PBE+D3(BJ) gives trigonal In2SeS in P-3m1 a lattice constant a of 3.953 Å, a lattice constant c of 16.41 Å, a density of 5.095 g/cm³, a mean distance to the nearest neighbour of 2.595 Å and a mean spacing of the layers of 8.207 Å.
PBE+D3(BJ) predicts that Br substituting for S (site 2 of 4) in W3MoS4Te4 in Pm (1 in 8) has a substitution energy of 0.98 eV.
HSE06@PBE gives a sheet of monoclinic HfZr2S6 in C2/m (2 layers) an ionization potential of 6.89 eV.
GGA-PBE predicts that La substituting for K in K in Im-3m (1 in 32) has a lattice constant a of 5.235 Å, a mean distance from the doped site to its 8 nearest neighbours of 4.420 Å and a change in volume per atom of -2.450 %.
GGA-PBEsol gives tetragonal PbSiC2 in P-4m2 a lattice constant a of 3.363 Å and a lattice constant c of 4.852 Å.
GGA-PBEsol predicts that a neutral vacancy on the Ni sublattice in monoclinic nickel tungsten oxide (24-atom cell) (remark: not the ground state) has a computed gap between filled and empty levels of 0.000 eV.
HSEsol predicts that cubic Al3GaN4 in Pm-3m has a computed widest gap near the Fermi level of 3.200 eV and a computed gap between filled and empty levels of 3.200 eV. In the lab, Al0.75Ga0.25N (alloy, wurtzite, P63mc) shows a band gap of 5.25 eV (film, 300 K, deep-UV photoluminescence).
HSE06@PBE predicts that orthorhombic PAsO4 in Pnma has a computed band gap of 6.48 eV.
MACE-MPA-0 (machine-learned potential) gives monoclinic Sc2TaNbO8 in C2 a transverse speed of sound in a polycrystal of 2.723 km/s and an elastic Debye temperature of 405.5 K.
vdW-DF-C09 gives the (001) surface of monoclinic ZrTiSi4 in P2/c (6.4 Å film) (remark: doubtful: it includes the strain energy of another functional's geometry) a surface energy of 2.44 J/m².
GGA-PBEsol predicts that the (001) surface of tetragonal caesium superoxide in I4/mmm (10.7 Å film) has a density of states within about 0.2 eV of the Fermi level of 2.226 states/eV per atom.
GGA-PBE predicts that a neutral Fe-on-Mg antisite in SrMg2FeH8 in P-3m1 (36-atom cell) (remark: doubtful) has a largest spin moment on one atom of 3.212 μB.
HSE06@PBE predicts that a sheet of monoclinic WMoTe4 in C2/m (1 layer) has a computed smallest direct gap of 1.618 eV.
PBE+D3(BJ) predicts that a neutral Te vacancy (site 1 of 3) in Mo4S4SeTe3 in P3m1 (36-atom cell) has a density of states within about 0.4 eV of the Fermi level of 0.124 states/eV per atom.
DFT-LDA predicts that a sheet of monoclinic SnGe3Se4 in P2_1/m (1 layer) (remark: doubtful) has an ionization potential of 4.66 eV.
GGA-PBE gives O substituting for C in rock-salt HfC in Fm-3m (1 in 16) a substitution energy of -4.13 eV.